First-principles data

[r2SCAN] SrNi5P3 [Cmcm]: net moment = 0.00 μB per atom
[r2SCAN] trigonal V3AlMgN5 [P3m1]: net moment = 0.05 μB per atom
[r2SCAN+rVV10] tetragonal Hg2Au2Cs [I4/mmm]: net moment = 0.00 μB per atom
[r2SCAN] cubic Be6Pd2B [Fm-3m]: net moment = 0.00 μB per atom
[PBE] hexagonal NiCrAs [P-62m]: net moment = 0.99 μB per atom [measured: saturation moment per atom = 0.3713 μB (powder, 4.2 K, SQUID magnetometry)]
[PBEsol] tetragonal In2CaBa4Sb [I4/mcm]: net moment = 0.07 μB per atom
[r2SCAN] Na2AgHg [F-43m]: net moment = 0.00 μB per atom
[PBE] TiMo8Pt [Pmma]: net moment = 0.00 μB per atom
[r2SCAN] Na4SrSI4 [P4/nmm]: net moment = 0.00 μB per atom
[r2SCAN+U] tetragonal CoCuBi4O8 [P4/n]: net moment = 0.00 μB per atom
[r2SCAN+rVV10] orthorhombic AuPd2CsS4 [Cmmm]: net moment = 0.00 μB per atom
[r2SCAN] monoclinic LaSCl [P21/c]: net moment = 0.00 μB per atom
[r2SCAN+rVV10] monoclinic TaHf2MgN5 [Cm]: net moment = 0.00 μB per atom
[r2SCAN] tetragonal MnZr2Ge2 [P4/mbm]: net moment = 0.56 μB per atom
[r2SCAN] orthorhombic Fe2CuLiSe4 [Fmm2]: net moment = 0.00 μB per atom
[r2SCAN] monoclinic Be7O6F2 [Cm]: net moment = 0.00 μB per atom
[r2SCAN+D4] 1T-TiSe2 [P-3m1]: net moment = 0.00 μB per atom
[r2SCAN] hexagonal SnIn2Co3 [P6/mmm]: net moment = 0.00 μB per atom
[r2SCAN] CsAg2TeCl [I4mm]: net moment = 0.00 μB per atom
[r2SCAN+rVV10] V2OTe2 [I4/mmm]: net moment = 0.00 μB per atom
[r2SCAN] CeVB4 [P6/mmm]: net moment = 0.00 μB per atom
[r2SCAN] Ca3In2Te4 [P-3m1]: net moment = 0.00 μB per atom
[HSE06+D3] trigonal Bi2ZnMgCa [P3m1]: net moment = 0.00 μB per atom
[PBE] B2 AuMg [Pm-3m]: net moment = 0.00 μB per atom